{"compound": "LaPtIn", "space_group": "P-62m", "system": "(10-10) facet, slab thickness = 13.4 Å", "method": "DFT (PBE)", "theoretical bandgap [eV]": 0.00, "experimental value": "bulk LaPtIn (P-62m): band gap = 0 eV (a metal, no gap)"}
{"compound": "SiGe3As4O2", "space_group": "P1", "method": "DFT (PBEsol)", "m_e* [m_0]": 0.28}
{"compound": "ordered Ge0.3Si0.7", "space_group": "Cm", "system": "P-on-Si substitution (site 6 of 7), site fraction 1/21", "method": "DFT-LDA", "substitution energy E_sub [eV]": 0.20}
{"compound": "GaAl2PAs2", "space_group": "P3m1", "system": "neutral vacant Ga site, 24 atoms/cell", "method": "DFT (PBEsol)", "average outward breathing displacement of the defect's nearest neighbours [angstrom]": -0.191, "maximum displacement of a host atom from its unrelaxed position [angstrom]": 0.205}
{"compound": "L12 NbCo3", "space_group": "Pm-3m", "system": "(111) facet, slab thickness = 8.3 Å", "method": "DFT (PBE)", "remark": "doubtful: it includes the strain energy of another functional's geometry", "E_surf [J m⁻²]": 2.61}
{"compound": "LiGe2N3", "space_group": "Cmc21", "system": "C-on-N substitution (4-fold site), site fraction 1/18", "method": "r2SCAN meta-GGA", "net spin magnetic moment per cell [μB]": 1, "maximum local spin moment [μB]": 0.430}
{"compound": "magnesium oxide", "system": "(001)-oriented film, ca. 8 Å thick, outermost magnesium exchanged for nickel", "method": "LDA+U", "magnetic moment per atom [μ_B/atom]": 0.50}
{"compound": "ZrSiC2", "space_group": "R3m", "system": "Ga-on-Si substitution, site fraction 1/7", "method": "r2SCAN meta-GGA", "lattice parameter along the a axis [angstrom]": 3.335, "cell parameter along the c axis [angstrom]": 16.84, "mean dopant-site bond length (CN = 4) [angstrom]": 2.152, "atomic volume change ΔΩ/Ω_0 [%]": 1.229}
{"compound": "tungsten diselenide", "system": "two-dimensional (2D) nanosheet", "method": "DFT (PBEsol)", "conduction band minimum below the vacuum level [eV]": 3.68}
{"compound": "GeAsSe", "space_group": "Pnna", "method": "r²SCAN+D3(BJ)", "enthalpy of formation [eV/atom]": -0.21}
{"compound": "SnGe2SeTe2", "space_group": "P3m1", "method": "rSCAN", "remark": "doubtful: it includes the strain energy of another functional's geometry", "enthalpy of formation [eV/atom]": -0.16}
{"compound": "GeWO5", "space_group": "Cm", "method": "r2SCAN meta-GGA", "m_e* [m_0]": 1.49}
{"compound": "Si4N4SeO", "space_group": "Cm", "system": "neutral N interstitial, 30-atom cell", "method": "PBE+D3(BJ)", "net spin magnetic moment per cell [μB]": 1, "maximum local spin moment [μB]": 0.801}
{"compound": "CaPb3", "space_group": "Pm-3m", "method": "r²SCAN+rVV10", "remark": "doubtful", "electronic DOS in a window of about ±0.4 eV centered on the Fermi energy [states/eV per atom]": 0.423}
{"compound": "Zr5CN4", "space_group": "R-3m", "method": "MACE-MPA-0 (machine-learned potential)", "G_H [GPa]": 148.3, "Hill-averaged Young's modulus [GPa]": 373.0, "elastic constant C11 [GPa]": 447.3, "elastic constant C12 [GPa]": 154.6, "elastic constant C13 [GPa]": 169.3, "elastic constant C33 [GPa]": 426.6}
{"compound": "cuprite (cuprous oxide)", "system": "(111) facet, slab thickness = 4.8 Å", "method": "DFT (PBEsol)", "remark": "doubtful: it includes the strain energy of another functional's geometry", "E_surf [J m⁻²]": 1.10}
{"compound": "BiSb3SeTe5", "space_group": "Cm", "system": "two-dimensional (2D) nanosheet, number of layers: 2", "method": "PBE+D3(BJ)", "remark": "doubtful", "conduction band minimum below the vacuum level [eV]": 4.27}
{"compound": "NaAg2SbS4", "space_group": "I-42m", "system": "(100) facet, slab thickness = 15.2 Å", "method": "DFT-LDA", "VBM depth below vacuum [eV]": 5.61}
{"compound": "B1 lithium chloride", "system": "(110) facet, slab thickness = 7.2 Å", "method": "MS2", "conduction band minimum below the vacuum level [eV]": 1.36}
{"compound": "zirconium ditelluride", "space_group": "P-3m1", "system": "neutral Cu in an interstitial position, 27 atoms/cell", "method": "PBE+D3(BJ)", "maximum displacement of a host atom from its unrelaxed position [angstrom]": 0.087}
{"compound": "zirconia", "space_group": "P42/nmc", "system": "(100) facet, slab thickness = 3.6 Å", "method": "DFT (PBE)", "VBM depth below vacuum [eV]": 6.25}
{"compound": "Hf4S4Te3Se", "system": "two-dimensional (2D) nanosheet", "method": "DFT (PBEsol)", "remark": "doubtful", "work function Φ [eV]": 4.85}
{"compound": "Cd3Zn3S4Se2", "space_group": "P3m1", "system": "P-on-S substitution (site 1 of 4), site fraction 1/12", "method": "PBE+D3(BJ)", "remark": "doubtful: it includes the strain energy of another functional's geometry", "substitution energy E_sub [eV]": 2.54}
{"compound": "rhombohedral nickel(II) sulfide", "system": "(11-20) facet, slab thickness = 18.8 Å", "method": "r2SCAN meta-GGA", "electronic DOS in a window of about ±0.2 eV centered on the Fermi energy [states/eV per atom]": 0.386}